DFT results

At the PBE0@PBE level, CuPt-ordered In0.5Al0.5P [R3m, No. 160] shows a calculated band gap of 2.7 eV. Experiment gives In0.5Al0.5P (alloy, F-43m) a smallest direct gap of 2.61 eV (film, 6e+17 carriers per cm³, p-type cladding layer in laser structure, photoreflectance). According to GGA-PBE, ordered Al0.5In0.5ScO3 [Cm, No. 8] has an electron effective mass of 0.48 m_e. At the PET-OMat-S (machine-learned potential) level, Co3Ru3TaTi [P4mm, No. 99] shows a volume of 13 Å³/atom. At the GGA-PBE level, Se substituting for P in MoP [P-6m2] (under -0.8% of biaxial strain in the (0001) plane, 5.56% Se) shows a lattice constant a of 3.215 Å, a lattice constant c of 3.221 Å, a mean distance from the doped site to its 6 nearest neighbours of 2.509 Å and a change in volume per atom of 0.378 %. At the PW91 level, the α-PbO2-type tin dioxide (001) surface [Pbcn, No. 60] (10.6 Å thick layer) shows a calculated smallest direct gap of 0.500 eV. In the lab, SnO2 (Pbcn) shows a band gap of 3.74 eV (film, optical transmission). According to PET-OMat-S (machine-learned potential), the rutile-type iridium oxide (100) surface (6.8 Å thick layer) has a surface energy of 1.8 J/m2. At the GGA-PBE level, GeSbScSe2Te2 [F222, No. 22] shows a density of states within about 0.4 eV of the Fermi level of 0.246 states/eV per atom and an energy of mixing from GeSc2Se2Te2 and GeSb2Se2Te2 in the I-4m2 structure of -1.577 meV/atom. According to rSCAN, the B2 TiZn (110) surface [Pm-3m, No. 221] (8.8 Å thick layer) (remark: doubtful: it includes the strain energy of another functional's geometry) has a surface energy of 2.0 J/m2. According to MACE-MPA-0 (machine-learned potential), ordered W0.5Mo0.5TeO6 [P4/mmm, No. 123] has a bulk modulus of 173 GPa. According to PBE+D3(BJ), Al substituting for Pb in a sheet of PbO (25% Al) has a calculated widest gap near the Fermi level of 2.126 eV and a calculated gap between filled and empty levels of 0.597 eV. According to LDA, the ordered Ge0.75Si0.25 (11-20) surface [R3m, No. 160] (slab thickness 5.9 Å, H-passivated) has an electron affinity of 3.4 eV. According to PET-MAD-S 1.6 (machine-learned potential), C2SiTa [P3m1, No. 156] has a formation energy of -0.1 eV/atom. At the PBE+D3(BJ) level, the (10-10) surface of wurtzite GaP [P63mc] (10.1 Å film) shows a calculated smallest direct gap of 1.547 eV. Experimentally, GaP (wurtzite, P63mc) has a band gap of 2.13 eV (nanostructure, 4 K). At the r2SCAN+rVV10 level, a sheet of ε-GaTe [P-6m2] (1 layer) shows a calculated smallest direct gap of 2.300 eV. As measured, GaTe (P63/mmc) has a smallest direct gap of 1.45 eV (film, optical transmission). At the PBE+D3(BJ) level, Hf2I3P3 [Pm, No. 6] shows a volume of 25 Å³/atom. According to optB86b-vdW, a two-dimensional structure of S2Se2SnZr [Pm, No. 6] (3L) (remark: doubtful) has a work function of 6.2 eV. According to GGA-PBEsol, Pb substituting for Al in calcite-type aluminum orthoborate (1/8 substitution) has a net spin moment of the cell of 1 μB and a largest spin moment on one atom of 0.182 μB. According to GGA-PBEsol, a slab cut parallel to the (11-20) plane of ordered Hg0.5Cd0.5Se (roughly 9 angstroms thick) has an ionization potential of 5.7 eV. According to r2SCAN+rVV10, Pb substituting for Sn in half-Heusler PtSnZr (1/16 substitution) has a calculated widest gap near the Fermi level of 1.113 eV and a calculated gap between filled and empty levels of 1.113 eV. According to r2SCAN+D3(BJ), the fcc aluminum (001) surface (22.1 Å thick layer) has a surface energy of 1.4 J/m2. Experiment gives Al (fcc, Fm-3m) a mean surface energy of 1.1 J/m². At the GGA-PBEsol level, ordered Cd0.5Hg0.5S [Pca2_1, No. 29] shows a calculated band gap of 0.3 eV. At the r²SCAN level, a neutral Te antisite on the S site (site 2 of 3) in a sheet of ordered Hf0.5Zr0.5S1.5Te0.5 (36-atom supercell, referenced to the pure elements) shows a formation energy of 1.2 eV. According to WC, AlV3 [Fm-3m, No. 225] has a calculated band gap of 0.0 eV. When AlV3 (phase not stated) is measured, the band gap is 0 eV (a metal, no gap). According to MACE-MPA-0+D3(BJ) (machine-learned potential), a two-dimensional structure of S3Se3Sn2Zr has an energy of mixing from ZrSn2S6 and ZrSn2Se6 as such sheets of -4.285 meV/atom. According to PET-OMat-S (machine-learned potential), CoNi3Pt2 [C2/m, No. 12] (remark: without LO-TO splitting) has a highest zone-center phonon of 266 cm-1. At the GGA-PBEsol level, the (001) surface of CoNiSi4 [C2/m] (19.3 Å film) shows a calculated band gap of 0.0 eV. According to GGA-PBEsol, NiSe (nickel selenide) [R3m, No. 160] has a density of states within about 0.4 eV of the Fermi level of 0.535 states/eV per atom. At the BKS (force field) level, α-cristobalite SiO2 [P41212] shows a volume of 13 Å³/atom. Experimentally, it has a volume of 14.27 Å³/atom (diffraction). At the PET-OMat-S (machine-learned potential) level, PdPtCu6 [Fm-3m] shows a formation energy of -0.1 eV/atom. According to MACE-MPA-0 (machine-learned potential), the ordered Hg0.5Zn0.5S0.5Se0.5 (11-20) surface [R3m, No. 160] (8.1 Å thick layer) has a surface energy of 0.2 J/m2. According to SCAN, ordered InP0.25Sb0.5As0.25 [Pm, No. 6] has a calculated band gap of 0.0 eV. At the r²SCAN level, Cu7InO4 [C2/m, No. 12] shows a lattice constant a of 6.356 Å, a lattice constant b of 5.969 Å and a lattice constant c of 9.086 Å.